Simulation summary

| crystal | symmetry | case | functional | volume [Å³ per atom] | lab value |
|---|---|---|---|---|---|
| yttrium oxytelluride | I4/mmm | - | SevenNet-l3i5 (machine-learned potential) | 20 | - |
| TaBiV₂O₁₀ | Amm2 | - | PET-OMat-S (machine-learned potential) | 17 | - |
| ordered Cd₀.₆Hg₀.₄Se | I4̄m2 | +1% axial strain in the [100] direction | LDA | 28 | - |
| Al₂Ge₂O₇ | C2/m | - | r²SCAN | 11 | Al2Ge2O7 (C2/c): volume 11.39 Å³/atom (diffraction) |
| ordered Ga₀.₇₅Al₀.₂₅As | R3m | - | PBE0 | 23 | - |
| LaAuPb | P6₃mc | - | optPBE-vdW | 28 | - |
| gamma-CsPbI3 | Pnma | - | r²SCAN | 47 | volume 47.46 Å³/atom (295 K, diffraction) |
| HfTaC₂ | R3̄m | - | r²SCAN | 12 | - |
| Ti₂WCu | P4/mmm | - | GGA-PBEsol | 15 | - |
| dilead trioxide | P2₁/c | - | GGA-PBEsol | 15 | volume 15.28 Å³/atom (diffraction) |
| Cs₂K₂Mg₄Bi₃Sb | I4mm | - | GGA-PBEsol | 35 | - |
| SnGe3Pb6 | I-4m2 | - | HSE | 35 | - |